- MnWO4 [Cmmm], spins alternating (010) planes: PBEsol mean atomic volume 10.4 Å³ per atom [experimental value: MnWO4 (P2/c): volume 11.53 Å³/atom (diffraction)]
- Fe₂AlO₄ spinel, -1.5% biaxial strain parallel to (111): CHGNet 0.3.0 (machine-learned potential) (remark: doubtful: the cells may differ in a second way, such as a distortion that only some of them made, so their differences needn't come from the stated change) mean atomic volume 10.4 Å³ per atom
- CaNi₄Sn₂ [I4/mcm]: PBE mean atomic volume 16.6 Å³ per atom
- MnNi3 [Pm-3m], -0.8% biaxial strain in the (110) plane: LDA mean atomic volume 10.2 Å³ per atom [experimental value: unstrained MnNi3 (Pm-3m): volume 11.60 Å³/atom (diffraction)]
- Sc₂AlN₃ [Immm], -1.5% biaxial strain parallel to (001): r2SCAN+rVV10 mean atomic volume 10.2 Å³ per atom
- α-Ta: PW91 mean atomic volume 18.3 Å³ per atom [experimental value: volume 18.06 Å³/atom (diffraction)]
- Al₄P₂AsSb [Amm2]: PBE mean atomic volume 23.6 Å³ per atom
- NaAsNBr [R3m]: r2SCAN mean atomic volume 17.2 Å³ per atom
- BaSi₂ [P6/mmm], pressurized to 0.5 GPa: PBEsol mean atomic volume 23.9 Å³ per atom [experimental value: BaSi2 (P6/mmm) at ambient pressure: volume 26.87 Å³/atom (diffraction)]
- chalcopyrite ZnSnAs₂: PBE mean atomic volume 26.3 Å³ per atom [experimental value: volume 25.04 Å³/atom (diffraction)]
- CoNi₃Si₄ [R3]: MACE-MPA-0 (machine-learned potential) mean atomic volume 11.0 Å³ per atom
- MoCo₃GeSi₃ [R3]: PBE mean atomic volume 12.4 Å³ per atom
- TaSiC₂ [P3m1], +4.5% biaxial strain parallel to (0001): MACE-MPA-0 (machine-learned potential) mean atomic volume 13.0 Å³ per atom
- hcp Hf [P63/mmc]: PBEsol mean atomic volume 21.5 Å³ per atom [experimental value: volume 22.38 Å³/atom (diffraction)]
- Na5InS4 [P21/m]: PET-MAD-S 1.6 (machine-learned potential) mean atomic volume 23.2 Å³ per atom
- CdZnSSe [P3m1]: PBE+D3(BJ) mean atomic volume 23.7 Å³ per atom
- fergusonite YNbO4 [C2/c]: PBEsol mean atomic volume 12.1 Å³ per atom [experimental value: volume 12.36 Å³/atom (diffraction)]
- ordered AlP₀.₅As₀.₅ [P3m1], -3% biaxial strain parallel to (11-20): PBEsol mean atomic volume 20.9 Å³ per atom
- PtAu4 [Im-3m]: SevenNet-0 (machine-learned potential) mean atomic volume 23.2 Å³ per atom
- Ag₃Sn [Pm-3m]: LDA mean atomic volume 17.6 Å³ per atom [experimental value: Ag3Sn (Pmmn): volume 18.49 Å³/atom (diffraction)]
- InPbSe₂ [P4/mmm]: revPBE+D3(BJ) mean atomic volume 26.6 Å³ per atom
- In₆AlGaS₈ [Amm2], -1.2% biaxial strain parallel to (010): MACE-MPA-0 (machine-learned potential) mean atomic volume 26.7 Å³ per atom
- LaIrSi₃ [I4mm]: r2SCAN mean atomic volume 18.1 Å³ per atom [experimental value: volume 18.04 Å³/atom (diffraction)]
- MnZnSe2 [C2/m], -2% biaxial strain in the (001) plane: PBEsol mean atomic volume 18.2 Å³ per atom
- InSbSeTe2 [R3m]: PBE+D3(BJ) mean atomic volume 29.0 Å³ per atom
- Heusler Ni2MnSb [Fm-3m]: PBE mean atomic volume 13.9 Å³ per atom [experimental value: volume 13.50 Å³/atom (diffraction)]
- ordered In₀.₅Al₀.₅Sb [R3m]: PBEsol mean atomic volume 31.9 Å³ per atom
- AlB₃N₂As₂ [Imm2]: PBE+D3(BJ) mean atomic volume 14.9 Å³ per atom
- NbWSi₄ [F222]: PBEsol mean atomic volume 13.9 Å³ per atom
- cubic TiC: PW91 mean atomic volume 10.2 Å³ per atom [experimental value: volume 10.13 Å³/atom (diffraction)]
- Na₃BiO₄ [Cmmm], -0.8% biaxial strain parallel to (001): PET-OMat-S (machine-learned potential) mean atomic volume 13.4 Å³ per atom [experimental value: unstrained Na3BiO4 (P2/c): volume 13.08 Å³/atom (diffraction)]
- Hg₂Zn₂S₃Te [P3m1]: Stillinger-Weber (force field) mean atomic volume 24.2 Å³ per atom